## intermetallic SrZnBi2 (I4/mmm), (105) surface plane
r2SCAN+rVV10 results
workfunction: 3.71 eV

## SrNi4O8 (R-3m)
r2SCAN meta-GGA results
heat of formation: -1.38 eV/atom

## monoclinic Cu2GeS3 (Cc), interstitial F atom (F_i)
a hydrogen-like model (on r2SCAN's band mass) results
remark: a hydrogen-like estimate
acceptor ionization energy ΔEA from the valence band edge: 0.06 eV
deepest defect energy level (above the VBM or below the CBM, whichever is closer): 0.06 eV

## BaCoO2 (Cmcm)
r2SCAN meta-GGA results
remark: the magnetic order is undecided
net magnetization: 0.00 Bohr magnetons per atom

## intermetallic CaZnAl3 (I4mm)
r2SCAN meta-GGA results
G-modulus: 53 GPa
modulus of elasticity in tension: 126 GPa

## calcium gold antimonide (Ca2Au3Sb) (Pmm2)
r2SCAN meta-GGA results
net magnetization: 0.00 Bohr magnetons per atom

## Zn4Ta2O9 (P-3c1)
HSE06 hybrid DFT results
calculated band gap Eg: 4.81 eV

## LaSb3Se6 (P2_1/m)
HSEsol results
volume: 28.3 Å3/atom

## Dy4Se3 (R-3m)
r2SCAN+rVV10 results
heat of formation: -1.74 eV/atom

## YCa2SbO6 (R-3)
HSE06 hybrid DFT results
calculated Eg (direct): 6.10 eV

## intermetallic Cu2HfSn (Fm-3m), (331) surface plane
r2SCAN meta-GGA results
surface energy γ: 0.88 J/m2

## intermetallic SrPt4Bi12 (Im-3)
r2SCAN+rVV10 results
remark: with spin-orbit coupling
energy above the convex hull of competing phases: 61 meV atom⁻¹

## AgBC4N4 (P-43m), interstitial H atom (H_i)
r2SCAN, against HSE06's band edges results
donor energy level below the bottom of the conduction band: 3.90 eV
deepest defect energy level (above the VBM or below the CBM, whichever is closer): 2.08 eV
acceptor ionization energy ΔEA from the valence band edge: 4.18 eV
formation energy of interstitial H⁺ with the Fermi level at the valence band maximum: -0.46 eV

## gallium aluminum nitride (Ga2AlN3) (Cmc2_1)
a learned potential, harmonic, on a structure that the potential relaxed and DFT didn't results
lowest zone-center optical phonon frequency (MLIP, imaginary shown as negative): 162 cm⁻¹
ω_max(Γ) (MLIP, no LO-TO splitting): 730 cm⁻¹
MLIP-predicted frequency of the softest cell-doubling mode (negative for an unstable mode): 123 cm⁻¹
largest imaginary phonon frequency from a machine-learning potential (given as negative, 0 if none): 0 cm⁻¹
maximum phonon frequency (machine-learning potential): 861 cm⁻¹
MLIP-predicted mean phonon wavenumber: 466 cm⁻¹

## cesium platinum arsenide (Cs2PtAs2) (Cmcm)
r2SCAN meta-GGA results
heat of formation: -0.65 eV/atom

## radium niobium oxide (Ra2Nb5O9) (P4/mmm)
r2SCAN meta-GGA results
net magnetization: 0.00 Bohr magnetons per atom

## cuprite (Cu2O)
r2SCAN meta-GGA results
volume: 12.8 Å3/atom
measured: volume = 12.97 Å³/atom (diffraction)

## scandium bismuth sulfide (Sc3Bi2S) (Immm)
r2SCAN meta-GGA results
bulk modulus B0: 72 GPa

## La2ScGaO6 (P21/c), (112) surface
r2SCAN meta-GGA results
ionization energy: 6.20 eV

## SnAu2HgSe3S (Cm)
HSE06 hybrid DFT results
calculated Eg (direct): 1.04 eV
calculated Eg (with SOC): 0.84 eV

## yttrium selenide (Y2Se3) (R-3m)
HSE06 hybrid DFT results
calculated Eg (direct): 3.15 eV

## strontium cadmium iridium oxide (Sr2CdIrO6) (P2_1/c)
r2SCAN meta-GGA results
bulk modulus B0: 133 GPa

## chromium nickel boride (CrNi2B4) (Immm), (112) surface plane
r2SCAN meta-GGA results
remark: on (112), S next to Cr, H to B and Cr
H2S dissociation barrier relative to the adsorbed molecule at the r2SCAN level: 0.50 eV
r2SCAN saddle-point energy for H2S dissociation: -0.14 eV

## Rb3InO3 (P21/c), (100) surface
r2SCAN meta-GGA results
ionization energy: 2.82 eV

## sodium aluminum titanium oxide (NaAl5Ti2O12) (Pbam)
HSE06 hybrid DFT results
calculated Eg (direct): 4.61 eV
crystallographic density Dx: 3.66 g cm⁻³
energy above the convex hull of competing phases: -6 meV atom⁻¹
measured: density = 3.6 g/cm³ (single crystal, X-ray density, Weissenberg X-ray diffraction)

## intermetallic MnFeCo2 (P4/mmm), dilute Li impurity
r2SCAN meta-GGA results
enthalpy of solution of Li: 1.16 eV
Li solution enthalpy at saturation: 1.16 eV
volume change per Li solute atom: 0.6 Å3

## ullmannite-type NiSbSe, (100) surface plane, spin polarisation off
r2SCAN+rVV10 results
surface energy γ: 0.73 J/m2

## iron titanium oxide (Fe4Ti2O9) (P-1)
r2SCAN+U results
crystallographic density Dx: 4.90 g cm⁻³
energy above the convex hull of competing phases: 18 meV atom⁻¹

## scandium tantalum oxide (ScTa2O6) (P321)
r2SCAN meta-GGA results
heat of formation: -3.18 eV/atom

## intermetallic CaNi2Zn3 (P6/mmm), (11-20) surface plane, spin polarisation off
r2SCAN meta-GGA results
surface energy γ: 1.33 J/m2

## intermetallic Zr3In2Al (P4/mmm)
r2SCAN meta-GGA results
crystallographic density Dx: 6.97 g cm⁻³
energy above the convex hull of competing phases: 19 meV atom⁻¹
atomisation energy per atom: 4.69 eV/atom
total DOS at the Fermi energy: 0.61 per eV per atom

## titanium nitride (Ti4N5) (I4/m)
r2SCAN meta-GGA results
heat of formation: -1.73 eV/atom